orthorhombic GeS in Pnma, sheet, 2 layers by HSE06@PBE -> electron affinity 3.18 eV [experimental value: GeS (Pnma): electron affinity 4.11 eV (photoemission ionisation energy minus band gap)]
orthorhombic zinc chloride, (0 1 0) facet, d_slab = 11.7 Å by HSE06@PBE -> electron affinity 3.49 eV
Bi4S3Te3 in C2/m, sheet, 2 layers by PBE+D3(BJ) -> electron affinity 4.97 eV
TiS2 (titanium disulfide) in I-42d, (1 1 0) facet, d_slab = 5.7 Å by HSE03 -> electron affinity 5.21 eV
GaAl2As3, (100) film, about 10 Å thick ({110} on the underlying cubic axes), with P for the outermost As by HSE06@PBE -> electron affinity 4.17 eV
SnSb2Te4, sheet by PBE -> electron affinity 4.31 eV
Si2CGe in P3m1, (11-20) surface, 8.6 Å film by r2SCAN -> electron affinity 4.53 eV
Sn3SeTe2 in C2/m, (0 1 0) facet, d_slab = 13.1 Å by r2SCAN -> electron affinity 3.88 eV
SnBiSbTe4 in R3m, 2D sheet, 1-layer-thick film by rev-vdW-DF2 (remark: doubtful) -> electron affinity 4.50 eV
KAg2SbTe4 in I-42m, (1 0 0) facet, d_slab = 18.3 Å by RPBE -> electron affinity 3.83 eV
ordered Cs0.5Rb0.5I, thin film exposing the (11-20) face, parent-cubic {110} orientation, thickness of about 11 Å, with replacement of the outermost rubidium by potassium by PBE -> electron affinity 1.85 eV
Sn4GeSeTe4 in R3m, (11-20) facet, d_slab = 8.7 Å by PBEsol -> electron affinity 4.06 eV
KCaCO3F in P-6m2, (11-20) surface, 12.7 Å film by PBE+D3(BJ) -> electron affinity 1.22 eV
ordered Mg0.5Zn0.5O in P3m1, (11-20) facet, d_slab = 9.9 Å by revPBE -> electron affinity 3.46 eV
ordered GaP0.5As0.5 in C2/m, (1 0 0) facet, d_slab = 13.1 Å by HSE06@PBE -> electron affinity 4.11 eV
Ga2Te5 (digallium pentatelluride) in I4/m, (1 0 0) facet, d_slab = 7.9 Å by r²SCAN+D3(BJ) -> electron affinity 4.09 eV
ordered In0.5Ga0.5P in Pmn21, (1 1 0) facet, d_slab = 7.1 Å by r2SCAN -> electron affinity 3.31 eV
zinc-blende GaN in F-43m, (110) surface, 9.7 Å film by LDA -> electron affinity 4.47 eV [experimental value: GaN (P63mc): electron affinity 4.1 eV (n-type)]
Bi2Sb4Se6Te3, 2D sheet by revTPSS -> electron affinity 4.81 eV
ScSbSe2Te in R3m, 2D sheet, 2-layer by r²SCAN+rVV10 (remark: doubtful) -> electron affinity 5.80 eV
Ta2O5 (tantalum pentoxide) in Cmmm, (0 1 0) facet, d_slab = 13.0 Å by PBEsol -> electron affinity 4.67 eV [experimental value: Ta2O5 (phase not stated): electron affinity 3.2 eV]
La2YLuO6 in P3m1, (11-20) surface, 5.7 Å film by PBE (remark: doubtful: the cell's symmetry or starting geometry may have kept it from a lower structure) -> electron affinity 1.47 eV
lautite (CuAsS) in Pnma, (010) surface, 5.6 Å film by rSCAN -> electron affinity 4.06 eV
4H-Ge in P63/mmc, (0001) surface, 13.2 Å film, hydrogen-capped by HSE06 -> electron affinity 3.71 eV
InAlO3 in R3c, (11-20) facet, d_slab = 5.2 Å by PBE+D3 -> electron affinity 5.00 eV
GeBiInSe4, sheet by PBE -> electron affinity 4.97 eV
In2Ga2P3Bi in Cm, (0 1 0) facet, d_slab = 8.2 Å by PBEsol -> electron affinity 3.84 eV
Mg2ZnO3 in Immm, (0 1 0) facet, d_slab = 6.4 Å by PBEsol+D3(BJ) -> electron affinity 2.42 eV
AlN (aluminum nitride) in Fm-3m, (0 0 1) facet, d_slab = 14.2 Å by HSE06@PBE -> electron affinity 1.13 eV [experimental value: AlN (wurtzite, P63mc): electron affinity 1.9 eV (298 K)]
Au4N3F3 in C2, (1 0 0) facet, d_slab = 13.4 Å by PBE -> electron affinity 5.75 eV
LaYS3 (lanthanum yttrium sulfide) in P3m1, (11-20) facet, d_slab = 9.0 Å by PBEsol -> electron affinity 2.72 eV
ordered Hg0.5Zn0.5S in R3m, (11-20) facet, d_slab = 8.1 Å by PBE -> electron affinity 4.54 eV